DFT-PBEsol gives M-type hexaferrite barium ferrite a volume per atom of 9.4 Å^3/atom. In the lab, BaFe12O19 (P63/mmc) shows a volume of 10.75 Å³/atom (diffraction).